DFT results

TM run on rhombohedral perovskite CuLaO₃ finished: density of states within about 0.4 eV of the Fermi level = 0.260 states/eV per atom
r²SCAN run on NiBaSi (1 0 0) surface (space group P4/nmm, #129), 6.0 Å thick film finished: work function = 2.63 eV
r²SCAN run on Sc3InGaN5 (space group Imm2), (010) surface, 9.0 Å film finished: calculated band gap = 1.36 eV
GGA-PBEsol run on BiIrTh, slab model of the (110) surface, about 7 Å thick, with yttrium in place of the outermost thorium finished: density of states within about 0.2 eV of the Fermi level = 0.876 states/eV per atom
mBEEF run on SrMgAu5 (space group I-4m2), (100) surface, 3.6 Å film (remark: doubtful) finished: density of states within about 0.2 eV of the Fermi level = 0.370 states/eV per atom
GGA-PBEsol run on InAl₄As₂Sb₃ (space group Cm, #8) finished: formation energy = -0.19 eV per atom
r²SCAN run on RuV₁₅ (space group Pm3̄m, #221) finished: lattice constant a = 5.959 Å
HSE run on W₃GeSi₅, slab model of the (110) surface, about 9 Å thick, with palladium in place of the outermost germanium finished: work function = 4.50 eV
HISS run on ZnHg₂MgS₄ (space group P3m1, #156) finished: calculated widest gap near the Fermi level = 1.774 eV, calculated gap between filled and empty levels = 1.774 eV
DFT-LDA run on Nb₅Si₃ (space group Fmmm, #69), Hf substituting for Nb (4-fold site), substituted fraction x = 1/20 finished: density of states within about 0.4 eV of the Fermi level = 0.402 states/eV per atom
r²SCAN run on ZnRhTi (space group P3̄m1, #164), Hf substituting for Ti, substituted fraction x = 1/12 finished: density of states within about 0.4 eV of the Fermi level = 0.523 states/eV per atom
GGA-PBEsol run on K3Ag2F7 (space group Ccce) finished: lattice constant a = 6.112 Å, lattice constant b = 21.56 Å, lattice constant c = 6.114 Å; vs expt.: a = 6.34, b = 20.812, c = 6.213 Å (293 K, diffraction, on the paper's own axes)